Computed values

[DFT-PBEsol] rubidium gold fluoride (RbAuF6) in R-3, No. 148: C13 = 5.89 GPa, C33 = 31.70 GPa, C44 = 4.57 GPa, Poisson's ratio from the Hill-averaged bulk and shear moduli = 0.277, longitudinal wave velocity of the polycrystalline aggregate = 2.063 km/s, transverse acoustic velocity vT in polycrystalline form = 1.147 km/s
[rVV10] GeInSbSe4 in R3m, No. 160, +4.5% shear deformation between [11-20] and [0001]: frequency of the lowest Γ-point optical mode (negative values denote imaginary frequencies) = 32.80 cm-1
[DFT-r2SCAN] scandium zirconium nitride (ScZrN) in P-6m2, No. 187, -1.5% (11-20) biaxial strain: frequency of the lowest Γ-point optical mode (negative values denote imaginary frequencies) = 47.43 cm-1
[DFT-PBEsol] AsInO3 in Pna21, No. 33: GH = 49.04 GPa, E_Hill = 126.1 GPa, Poisson's ratio from the Hill-averaged bulk and shear moduli = 0.286, longitudinal wave velocity of the polycrystalline aggregate = 5.140 km/s, transverse acoustic velocity vT in polycrystalline form = 2.814 km/s
[PET-OMat-S (machine-learned potential)] titanium platinum boride (Ti3PtB4) in Pmmm, No. 47 (remark: without LO-TO splitting): highest Γ-point phonon frequency = 843 cm-1
[DFT-PBEsol] LaNiGa3 in I4mm: ΔHf = -0.65 eV/atom
[PET-OMAD-S (machine-learned potential)] In3SbTe2 in Immm, No. 71: mean atomic volume = 28.4 Å^3/atom
[DFT-PBEsol] W-Au compound WAu3 in P63/mmc, No. 194: frequency of the lowest Γ-point optical mode (negative values denote imaginary frequencies) = -36.57 cm-1
[MACE-MPA-0 (machine-learned potential)] FeAsF6 in R-3 (remark: not the ground state; doubtful: it relaxed to a cell whose proportions differ from the given one's by over 8%; without LO-TO splitting): highest Γ-point phonon frequency = 314 cm-1
[DFT (LDA)] CuPSe in Pmn21, No. 31: mean atomic volume = 16.8 Å^3/atom
[DFT-HSE06] InGaAs2 in I-42d (remark: doubtful: it includes the strain energy of another functional's geometry): ΔHf = -0.40 eV/atom
[PBEsol+SOC] praseodymium nickel boride (PrNiB2) in Amm2, No. 38: DOS within ~0.4 eV of EF = 1.768 states/eV per atom, maximum atom-resolved spin moment = 1.657 Bohr magnetons, maximum magnitude of the site-projected orbital moment = 1.137 Bohr magnetons
[mBEEF] Sc-Hf-Ir-Rh compound ScHfIrRh in F-43m, No. 216: mean atomic volume = 16.7 Å^3/atom
[DFT-HSE06] W-Mo-Ni compound WMo2Ni in I4/mmm, No. 139: mean atomic volume = 14.4 Å^3/atom
[DFT-r2SCAN] nickel palladium zinc arsenide (NiPdZn2As2) in P-4m2, No. 115, -0.75% uniaxial deformation along [100] (remark: without LO-TO splitting): highest Γ-point phonon frequency = 234 cm-1
[r2SCAN-L] Li-Y-Pt-Sn compound LiYPtSn in F-43m, No. 216: computed smallest direct gap = 1.311 eV
[MACE-MPA-0 (machine-learned potential)] clinoenstatite-type GeMgO3: mean atomic volume = 11.3 Å^3/atom; vs observed: volume = 10.88 Å³/atom (293 K, diffraction)
[DFT-r2SCAN] strontium vanadium oxide (Sr2V2O7) in C2/m, No. 12 (remark: doubtful): effective mass of electrons = 2.33 m₀
[RPA@PBEsol] W-Mn-Ni-Al compound WMnNiAl in F-43m, No. 216 (remark: doubtful: it includes the strain energy of another functional's geometry): ΔHf = -0.08 eV/atom
[DFT-r2SCAN] Al2Au2SSe3 in C2, No. 5: total (electronic + ionic) dielectric constant = 9.7
[optB88-vdW] Tl2CdZnF6 in P4/mmm, -1.2% biaxial strain in the (001) plane: mean atomic volume = 15.7 Å^3/atom
[DFT-r2SCAN] MgCd4S5 in I-4: mean atomic volume = 24.8 Å^3/atom
[PET-MAD-S 1.6 (machine-learned potential)] Ge3SiV4Zr4 in I4mm, No. 107: C44 = 83.47 GPa, Poisson's ratio from the Hill-averaged bulk and shear moduli = 0.332, longitudinal wave velocity of the polycrystalline aggregate = 5.507 km/s, transverse acoustic velocity vT in polycrystalline form = 2.763 km/s, θD from elastic constants = 360.1 K
[GFN1-xTB (tight binding)] hexagonal BN, +2.4% shear deformation between [11-20] and [0001]: elastic strain energy = 0.006 meV per atom, shear stress component = 0.007 GPa
[DFT-r2SCAN] Ir-Rh-Pt compound IrRhPt10 in C2/m, No. 12, +4.5% (001) biaxial strain: DOS within ~0.4 eV of EF = 1.473 states/eV per atom, half-trace of the in-plane stress tensor (compression negative) = 8.140 GPa
[DFT-PBEsol] hafnium silicide (HfSi) in Cmcm, No. 63: mean atomic volume = 16.6 Å^3/atom; vs observed: HfSi (Pnma): volume = 16.97 Å³/atom (diffraction)
[DFT-HSE06] Hf-Ir-Ag compound Hf2IrAg in P4/mmm, No. 123: DOS within ~0.2 eV of EF = 0.476 states/eV per atom, ⟨vF⟩ = 3.945 10⁵ m/s, GH = 71.56 GPa, E_Hill = 188.7 GPa, C11 = 310.3 GPa, C12 = 92.89 GPa
[MACE-MPA-0 (machine-learned potential)] scandium rhodium sulfide (ScRhS) in F-43m, No. 216: frequency of the lowest Γ-point optical mode (negative values denote imaginary frequencies) = 78.69 cm-1
[DFT-PBEsol] lithium osmium fluoride (LiOsF6) in P312, No. 149: GH = 15.85 GPa, E_Hill = 39.83 GPa, C11 = 46.88 GPa, C12 = 15.46 GPa, C13 = 15.39 GPa, C33 = 60.54 GPa
[DFT-PBEsol] Hg2Se5Sn4Te in P3m1, No. 156: ΔHf = -0.31 eV/atom
[DFT-r2SCAN] Ca2STe4Zn3 in R3m, No. 160: mass density = 4.293 g/cm3, mean nearest-neighbor separation = 2.675 Å, a-axis length = 4.421 Å, lattice parameter c = 56.12 Å, ⟨dNN⟩ (Ca site, 4-fold coordination) = 2.854 Å
[vdW-DF3-opt1] LaAlSn in P-6m2: DOS within ~0.2 eV of EF = 0.226 states/eV per atom